Calculated properties

| Crystal | Symmetry | System | Theory | Calculated band gap Eg [eV] | experiment |
|---|---|---|---|---|---|
| trigonal Nb4 S5 Se3 | P3m1 | - | HISS | 0.00 | - |
| TaGa2Al | I4/mmm | - | TM | 0.00 | - |
| cubic zinc peroxide (ZnO2) | Pa-3 | - | HSE06 | 4.39 | ZnO2 (Pa-3): band gap = 4.5 eV (nanostructure, optical measurement) |
| tetragonal Cu1 Gd1 O1 Se1 | P4/nmm | - | HLE17 | 0.62 | - |
| B-vanadium(V) oxide | C2/c | - | DD-PBE0 | 2.35 | V2O5 (Pmmn): band gap = 2.2 eV (indirect) |
| delafossite PdCoO2 | R-3m | +0.8% (10-10) biaxial strain | r2SCAN | 0.00 | unstrained PdCoO2 (delafossite, R-3m): band gap = 0 eV (metallic, no gap) |
| trigonal Ge1 Pb2 Si1 | P3m1 | - | optB88-vdW | 0.00 | - |
| hexagonal C2 Lu4 S1 Se1 | P-6m2 | - | PBEsol | 0.00 | - |
| monoclinic C1 Ca2 Ge2 Os2 | C2/m | - | r2SCAN | 0.00 | - |
| Cu2ZnGeTe4 | I-4 | +0.5% biaxial strain in the (110) plane | BEEF-vdW | 0.00 | - |
| trigonal As2 F2 O6 Zr1 | P-3m1 | in the ZrP2O6F2 lattice | TPSS | 4.45 | - |
| rhombohedral Cd1 In4 O8 Zn1 | R3m | - | LDA | 0.38 | - |
| monoclinic Au2 Br2 Cl2 Hg1 | C2 | in the Ag2HgCl2Br2 lattice | PBEsol | 1.30 | - |
| hexagonal Ag1 Al2 Cu1 O4 | P-6m2 | - | HSE06 | 2.48 | - |
| TaW2Ru | C2/m | - | WC | 0.00 | - |
| trigonal barium metatantalate (BaTa2O6) | P-31m | +3% (11-20) biaxial strain | HISS | 6.69 | unstrained BaTa2O6 (orthorhombic): band gap = 4.1 eV |